DFT results

When ordered BaTe0.5S0.5 (R3m, No. 160) is calculated with r²SCAN+rVV10, the atomic volume is 37.6 Å^3/atom.

We ran r²SCAN+U on Rb2U(PO4)2 (P-3) and found that its atomic volume is 18.5 Å^3/atom.

When RbC2N7O6 (P-1, No. 2) is calculated with r2SCAN, the atomic volume is 13.6 Å^3/atom. When RbC2N7O6 (P-1) is measured, the volume is 13.24 Å³/atom (100 K, diffraction).

When GaCe4SbS9 (Aea2, No. 41) is calculated with r2SCAN, the atomic volume is 24.2 Å^3/atom. In experiments on it, the volume is 23.84 Å³/atom (293 K, diffraction).